Calculated properties

TiSi4C5 in Cm, phosphorus replacing carbon (P_C) (site 3 of 5), doped with 6.67% phosphorus by HSE → calculated largest Eg near the Fermi energy 1.946 eV, calculated gap between the highest occupied and lowest unoccupied levels 0.000 eV
AgMgKSe2 in C2/m, gallium replacing magnesium (Ga_Mg), on 1 of 6 sublattice sites by r²SCAN → calculated largest Eg near the Fermi energy 1.575 eV, calculated gap between the highest occupied and lowest unoccupied levels 0.000 eV
SbSe2 in P-3m1, nanosheet, number of layers: 1 by rev-vdW-DF2 → work function Φ 5.54 eV
AlB2-type TiB2 in P6/mmm, Re substituting for Ti, 1 in 8 by PET-MAD-S 1.6 (machine-learned potential) → energy of substitution 2.87 eV
Zn2Co2Cr in I4/mmm by GGA-PBEsol → density of states within about 0.4 eV of the Fermi energy 0.740 states/eV per atom
Zr2HfS4Se2 in P-3m1, bromine replacing selenium (Br_Se), on 1 of 8 sublattice sites by HSE06+D3(BJ) → calculated gap between the highest occupied and lowest unoccupied levels 0.000 eV
MoSSe in P3m1, chromium replacing molybdenum (Cr_Mo) (next to 3 S and 3 Se), on 1 of 12 sublattice sites by DD-RSH-CAM → calculated largest Eg near the Fermi energy 0.859 eV, calculated gap between the highest occupied and lowest unoccupied levels 0.859 eV [experiment: MoSSe (Janus 1H monolayer, P3m1): optical gap 1.75 eV (monolayer, 77 K, photoluminescence)]
In2NiSc3 in P4/mmm by WC (remark: doubtful: a missing or small moment may come from starting with too little spin, or none) → total magnetic moment per atom 0.00 μB/atom
Ga3In4N7 in Cm, titanium replacing indium (Ti_In) (site 3 of 4), on 1 of 12 sublattice sites by HSE → calculated largest Eg near the Fermi energy 0.940 eV, calculated gap between the highest occupied and lowest unoccupied levels 0.000 eV
Cs2MoCl4Br2 in I4/mmm, K substituting for Cs, 1 in 8 by vdW-DF-cx → calculated largest Eg near the Fermi energy 0.971 eV, calculated gap between the highest occupied and lowest unoccupied levels 0.000 eV
ZnCdMg6O8 in C2/m, nitrogen replacing oxygen (N_O) (site 3 of 4), doped with 6.25% nitrogen by DSH (remark: doubtful) → calculated largest Eg near the Fermi energy 2.873 eV
MgY2F8 in C2/m, (110) surface, 11.0 Å film by mBEEF → electron affinity (EA) 1.68 eV
Ni2RhFe in I4/mmm, (1 0 0) face, thickness t = 5.3 Å by HSE12s (remark: doubtful) → work function Φ 4.33 eV
ZnGeO3 ilmenite, (10-11) face, thickness t = 4.1 Å by r²SCAN+D3(BJ) → surface formation energy 1.10 J/m2
CuCs5As2 in R-3m, potassium replacing cesium (K_Cs) (14-fold site), on 1 of 20 sublattice sites by r²SCAN → calculated largest Eg near the Fermi energy 1.021 eV, calculated gap between the highest occupied and lowest unoccupied levels 1.021 eV
Nb5S2 in I4/mmm, neutral interstitial oxygen (O_i), Nb-rich case, periodic cell with 35 atoms by MACE-MPA-0 (machine-learned potential) → formation energy E_f -2.65 eV